At the r²SCAN level, Sc2Mn3Rh (Cmcm) shows a volume of 16.5 Å³/atom. At the r2SCAN+rVV10 level, tetragonal TlS (I4/mcm, No. 140) shows a volume of 25.8 Å³/atom. Experiment gives it a volume of 25.76 Å³/atom (diffraction). At the r2SCAN+U level, BaCoO3 (Cmc2_1, No. 36) shows a net magnetic moment of 0.00 μB/atom. According to HSE06+D3, ZnAl2Te4 (Fd-3m) has a volume of 26.1 Å³/atom.